First-principles data

formula; space group; system; experimental value; theory; remark; result
RuNiAl2; P4/mmm; -; -; PET-OMat-S (machine-learned potential); -; bulk modulus B 171 GPa
Zr₂PbBaO₆; P4/mmm; -3% uniaxial strain along [110]; -; LDA; -; cell volume per atom 14 Å³/atom
BN; P6̄m2; +1% biaxial strain in the (0001) plane; unstrained BN (P-6m2): optical gap 6.04 eV (deep-UV cryogenic micro-photoluminescence of the exciton); HSE06; -; calculated bandgap 5.6 eV
zircon-type ScPO₄; -; +0.5% biaxial strain in the (001) plane; unstrained ScPO4 (I41/amd): optical gap 7.0 eV (single crystal, excitonic); LDA; -; calculated bandgap 4.7 eV
Cu2CdTiS4; I-42m; -1.5% biaxial strain in the (110) plane; -; PBEsol; -; lowest q = 0 optical phonon frequency ν_opt (minus sign if imaginary) 53.98 1/cm
ordered ZnGa₀.₅In₁.₅O₄; R3̄m; +1.2% biaxial strain in the (0001) plane; -; PBEsol; -; "strain energy 2.631 meV per atom; avg. in-plane stress (+ = tension) 3.349 GPa"
ordered Sn₀.₅Si₀.₅C; P4̄m2; on the lattice of GeSiC2; -; PBEsol; -; static relative permittivity 11
anti-CdI2-type CTa₂; -; -; formation enthalpy -51 kcal/mol (298 K); MACE-MPA-0 (machine-learned potential); -; formation enthalpy -0.6 eV atom⁻¹
ZnHg₂PbTe₄; Pmm2; +1% biaxial strain in the (001) plane; -; PBEsol; -; "maximum distance from Hg to its first-shell neighbors 2.948 Å; out-of-plane strain normal to (001) -1.623 %"
AlGaInP₃; Cm; -4.5% uniaxial strain along [010], other dimensions held; -; RPBE; -; electron effective mass 0.34 m₀
ordered Hg₀.₅Zn₀.₅Ga₂S₄; C2; -; -; PBE; -; m_h* (harmonic average over directions) 0.478 m₀
ordered Ca₀.₅Sr₀.₅TiO₃; Fm3̄m; -; -; PBE; -; cell volume per atom 12 Å³/atom
Cr2WTa3C6; P3; -; -; LDA; -; DOS within ~0.4 eV of E_F 0.427 states/eV per atom
RuTiSr₂O₆; I4/m; -3.6% biaxial strain in the (100) plane, other dimensions held; -; PBE; doubtful; "DOS within ~0.2 eV of E_F 0.259 states/eV per atom; strain energy 45.94 meV per atom"
Si₂VMo₂N₅; R3m; -1.5% uniaxial strain along [0001]; -; PBEsol; -; "DOS within ~0.2 eV of E_F 0.470 states/eV per atom; strain energy 3.628 meV per atom; stress along the uniaxial loading direction (positive for tension) -8.725 GPa"
GaYScN₃; C2/c; -; -; PET-MAD-S 1.6 (machine-learned potential); -; formation enthalpy -1.4 eV atom⁻¹